crystal, space group, case, theory, remark, result, expt.
Sc₃S₂, "R-3m, no. 166", under biaxial strain of -1.5% in the (10-10) plane, DFT (r2SCAN), -, calculated band gap 0.0 eV, -
CoFe₄Mn₃, "P2/m, no. 10", external pressure of 5 GPa, DFT-PBEsol, -, lattice constant a 2.379 Å; lattice constant b 3.933 Å; lattice constant c 9.025 Å; density 8.826 g/cm³; mean distance to the nearest neighbour 2.368 Å; shortest distance from Co to its first shell of neighbours 2.379 Å, -
La₂Si₂O₇, "C2/m, no. 12", -, hybrid DFT (HSE06), -, calculated band gap 6.3 eV, -
PtNiCu2Al6, P3m1, -, EAM (force field), -, volume 16 Å³ per atom, -
AuInGeSe2S2, C2, -, DFT (LDA), doubtful, hole mass (harmonic mean over directions) 1.260 m_e, -
CsNa2P, Pmmn, -, DFT-PBEsol, without LO-TO splitting, highest zone-center phonon 227 cm⁻¹, -
C₂₀H₁₇ClN₂O₄, "P1, no. 1", external pressure of 8 GPa, SCAN, -, calculated band gap 3.1 eV, -
ordered Cd₀.₅Hg₀.₅S₀.₅Se₀.₅, "P3m1, no. 156", "ε_biax = -2.4% in the (0001) plane, all other strains zero", TPSS, -, "energy relative to the unstrained cell 11.76 meV/atom; mean in-plane stress, positive in tension -2.859 GPa", -
delafossite CuLaO₂, "R-3m, no. 166", "ε_biax = +3% in the (11-20) plane, all other strains zero", vdW-DF, -, "energy relative to the unstrained cell 23.11 meV/atom; mean in-plane stress, positive in tension 5.997 GPa", -
USbAsO₆, -, "two-dimensional structure, +1% in-plane biaxial strain", DFT (r2SCAN), -, calculated smallest direct gap 2.315 eV, -
SrPdP2O6, R3, -, MACE-MPA-0 (machine-learned potential), doubtful: it relaxed to a cell whose proportions differ from the given one's by over 8%, formation energy -2.0 eV per atom, -
InCuAu₂, "P4/mmm, no. 123", -, DFT (r2SCAN), -, density of states within about 0.2 eV of the Fermi level 0.274 states/eV per atom; mean Fermi velocity 12.17 10⁵ m/s; energy relative to the Pmmn structure 28.95 meV/atom, -
Hg₂PbS₃, "P3m1, no. 156", fixed PbCd₂S₃ cell, hybrid DFT (HSE06), -, electron effective mass 0.21 electron masses, -
NaInS2, I-42d, -, PET-OMat-S (machine-learned potential), without LO-TO splitting, highest zone-center phonon 313 cm⁻¹, "NaInS2 (rhombohedral layered, R-3m): highest zone-centre phonon = 293 cm⁻¹ (film, 300 K, Raman)"
Co₂NiTi, "P4/mmm, no. 123", external pressure of 2.5 GPa, MACE-MPA-0 (machine-learned potential), -, volume 12 Å³ per atom, -
2H-NiBaO₃, -, under biaxial strain of -1% in the (0001) plane, TASK, -, calculated band gap 1.6 eV, -
Sr2Ni2SnSi3, Cm, +1.5% uniaxial strain along [100], hybrid DFT (HSE06), -, "density of states within about 0.4 eV of the Fermi level 0.324 states/eV per atom; energy relative to the unstrained cell 1.558 meV/atom; uniaxial stress, positive in tension 1.653 GPa", -
Sn₄Ru, "P3₁21, no. 152", -, BEEF-vdW, -, density of states within about 0.4 eV of the Fermi level 0.516 states/eV per atom, -
HfZr4Se5Te5, P3m1, +1.5% uniaxial strain along [1-100], hybrid DFT (HSE06), -, calculated band gap 0.0 eV, -
NiCu₄Si₂S₇, "C2, no. 5", external pressure of 3 GPa, PET-OMat-S (machine-learned potential), -, volume 17 Å³ per atom, NiCu4Si2S7 (C2) at ambient pressure: volume = 17.69 Å³/atom (diffraction)
WC, "Fm-3m, no. 225", -, BLYP, -, volume 11 Å³ per atom, WC (P-6m2): volume = 10.38 Å³/atom (diffraction)
Mn2Au3, I4/mmm, +1% biaxial strain in the (001) plane, rSCAN, -, magnetic moment 1.7 μB per atom, -
Rb3CoH6, Fm-3m, -1.2% biaxial strain in the (111) plane, TASK, -, electron effective mass 0.84 electron masses, -
BiLa₂Na₂Cl₅, "I4/mmm, no. 139", -, r2SCAN+rVV10, -, calculated smallest direct gap 0.242 eV, -
PbGeSi4N8, I-4, -, RS-DDH, -, calculated smallest direct gap 3.727 eV, -
Hf2MnSe3S3, Cm, -, rVV10, -, density 5.984 g/cm³; mean distance to the nearest neighbour 2.517 Å; lattice constant a 13.60 Å; lattice constant b 3.657 Å; lattice constant c 8.652 Å; β of the conventional cell 106.0 °, -
Ag3BiO4, I-42m, -, DFT-PBEsol, -, volume 17 Å³ per atom, -
Co₄WTa₅, "P4/mmm, no. 123", external pressure of 3 GPa, optPBE-vdW, -, density of states within about 0.2 eV of the Fermi level 1.067 states/eV per atom, -
Zn₂Mg₂PbSeTe₄, "Cm, no. 8", -, DFT (LDA), -, hole mass (harmonic mean over directions) 0.627 m_e, -
Ti₄C₂PSe, "P-6m2, no. 187", -, DFT-PBEsol, -, elastic constant C33 360.6 GPa; elastic constant C44 174.3 GPa; Poisson's ratio (Hill average) 0.213; longitudinal speed of sound in a polycrystal 8.296 km/s; transverse speed of sound in a polycrystal 5.008 km/s; elastic Debye temperature 707.9 K, -
W₅Ti₄, "P-3m1, no. 164", -, hybrid DFT (HSE06), -, volume 16 Å³ per atom, -
PdCo₂Fe, "P4/mmm, no. 123", fixed FeCo₂Ni cell, DFT (r2SCAN), -, density of states within about 0.2 eV of the Fermi level 0.648 states/eV per atom; mean Fermi velocity 4.658 10⁵ m/s; spin polarisation near the Fermi level -62.56 %; largest spin moment on one atom 2.900 μB, -